With DFT-PBEsol, we obtain for the N<sub>C</sub> defect (next to 1 Si and 3 Ti) in TiSiC<sub>2</sub> (R3m) (site fraction 1/14) a substitution energy of -2.71 eV.

Calculations on the (001) face of RuAl (ruthenium aluminide) (P2<sub>1</sub>3) (slab thickness = 7.1 Å) with PET-OMat-S (machine-learned potential) yield a surface energy of 1.91 J/m2.

Calculations on a free-standing 2D crystal of WTe<sub>2</sub> (tungsten ditelluride) (R3m) (layer count 1) with DFT-PBE yield a calculated band gap of 1.01 eV. Experiment gives WTe2 (6-layer polytype, Pmn21) a band gap of 0.03 eV (film, doped, 2 layers, 10 K, ARPES).

Calculations on a sheet of BiSb3Se4Te2 (Pm) (2 layers) with hybrid DFT (HSE06) yield a calculated smallest direct gap of 0.848 eV.

With DFT (LDA), we obtain for the (110) face of Ti<sub>2</sub>Ag (I4/mmm) (slab thickness = 8.1 Å) a work function of 4.14 eV.

With CHGNet 0.3.0 (machine-learned potential), we obtain for the (110) face of FeCo<sub>3</sub> (P4/mmm) (slab thickness = 7.1 Å) a surface energy of 1.53 J/m2.

Calculations on the (110) face of Fe<sub>3</sub>MnPtNi (P4mm) (slab thickness = 7.2 Å) with DFT-PBEsol (remark: doubtful) yield a net magnetic moment of 1.47 μB/atom.

With DFT-PBEsol, we obtain for the (100) surface of rutile TiO2 (P42/mnm) (6.9 Å film) an ionization energy of 7.82 eV. Experiment gives TiO2 (P42/mnm) an ionisation energy of 7.57 eV (single crystal, (001) face, UPS work function plus XPS valence-band edge).

Calculations on a neutral Se vacancy in PdSe2 (Pa-3) (24-atom cell) with DFT-PBEsol yield a mean outward shift of the defect site's first shell of neighbours of -0.003 Å and a largest shift of a host atom of 0.210 Å.

Calculations on the v<sub>Al</sub><sup>×</sup> defect (site 1 of 2) in Al<sub>2</sub>TaVO<sub>8</sub> (Cm) (36-atom supercell) with PBEsol+U (remark: doubtful: differences from other cells or methods may come from unequal k-meshes, smearings or other settings) yield a largest spin moment on one atom of 0.469 μB.

With DFT-PBEsol, we obtain for Sn4Ge3C (P-43m) a density of 5.863 g/cm³, a mean distance to the nearest neighbour of 2.413 Å, a lattice constant a of 5.844 Å, a mean distance from Ge to its 4 nearest neighbours of 2.621 Å and a mean distance from C to its 4 nearest neighbours of 2.289 Å.

With PBEsol+D3(BJ), we obtain for the (110) face of cubic gallium nitride (slab thickness = 6.3 Å) an electron affinity of 3.89 eV. In the lab, GaN (wurtzite, P63mc) shows an electron affinity of 4.1 eV (298 K).